DFT results

| compound | symmetry | system | theory | volume [Å³ per atom] | experiment |
|---|---|---|---|---|---|
| ScTaInC | P63mc, #186 | - | PET-OMAD-S (machine-learned potential) | 16.2 | - |
| InSb | Immm | -0.5% biaxial strain in the (100) plane | PET-OMAD-S (machine-learned potential) | 26.5 | unstrained InSb (F-43m): volume 33.98 Å³/atom (diffraction) |
| CaPbRu2O6 | Imm2, #44 | - | PBE | 12.2 | - |
| TiNb5W2C4 | Pm | - | PBEsol | 13.2 | - |
| ZrGa8 | I4/mmm, #139 | - | LDA | 16.9 | - |
| ordered CoGe0.25Si0.75 | R3, #146 | ε_biax = -2.4% in the (10-10) plane | MACE-MPA-0 (machine-learned potential) | 10.8 | - |
| MgPbO2 | Amm2, #38 | - | PBE+D3(BJ) | 14.2 | - |
| alpha-quartz SiO2 | - | - | PBEsol+D3(BJ)-ATM | 12.4 | volume 12.58 Å³/atom (diffraction) |
| SiPCl | P1 | +1.6% uniaxial strain along [001] | PET-MAD-S 1.6+D3(BJ) (machine-learned potential) | 26.3 | - |
| TiAgTeSe | R3m, #160 | 8 GPa | LDA | 19.1 | - |
| ScCoGa5 | P4/mmm | - | PBE | 16.3 | - |
| TiS2 | P-3m1 | -1.2% biaxial strain in the (0001) plane | r2SCAN+rVV10 | 18.9 | unstrained TiS2 (P-3m1): volume 19.14 Å³/atom (diffraction) |
| VS2 | P-3m1 | - | vdW-DF-C09 | 16.3 | - |
| cubic InAs | F-43m, #216 | - | PBE | 29.4 | volume 27.79 Å³/atom (diffraction) |
| Rb2Li3CrO4 | Ibam | - | PBE+U | 14.5 | - |
| BaCdSnH2 | P3m1, #156 | - | PBEsol | 19.8 | - |
| rock-salt SnTe | Fm-3m | - | PBE+SOC | 32.9 | volume 31.55 Å³/atom (diffraction) |
| SnC | P63mc, #186 | 4 GPa | r2SCAN | 15.6 | - |
| ordered Sn0.75Ge0.25O | Cm, #8 | 6 GPa | rev-vdW-DF2 | 15.0 | - |
| LaScTa2O8 | Cm, #8 | - | MACE-MPA-0 (machine-learned potential) | 13.9 | - |
| wurtzite ZnS | P63mc | - | LDA | 18.5 | volume 19.81 Å³/atom (diffraction) |
| ordered W0.5Mo0.5O3 | Fm-3m, #225 | - | PBEsol+U | 13.7 | - |
| ZnPdO2 | Pmna, #53 | ε_biax = +1% in the (010) plane | MACE-MPA-0 (machine-learned potential) | 12.6 | - |
| SrIn2P2 | P63/mmc | -1.5% uniaxial strain along [0001] | PBEsol | 25.5 | unstrained SrIn2P2 (P63/mmc): volume 25.86 Å³/atom (90 K, diffraction) |
| Ru3Cu4Al3 | Pm, #6 | 2.5 GPa | LDA | 12.3 | - |
| MgV2O6 | C2/m, #12 | 4 GPa | vdW-DF | 11.4 | MgV2O6 (C2/m) at ambient pressure: volume 11.28 Å³/atom (diffraction) |
| Si4C3 | R-3m, #166 | - | PBEsol | 10.9 | - |
| Ni13Ga8Ge | C2/m, #12 | - | PBE | 12.3 | - |
| ordered Hf0.4Zr0.6O2 | I4/mmm, #139 | - | MACE-MPA-0 (machine-learned potential) | 11.2 | - |
| calcite-type ScBO3 | R-3c, #167 | - | PBEsol | 9.9 | volume 9.93 Å³/atom (diffraction) |
| WTeO6 | P4/mmm, #123 | 5 GPa | r2SCAN | 13.2 | - |
| HfSiC2 | P63mc, #186 | - | WC | 13.1 | - |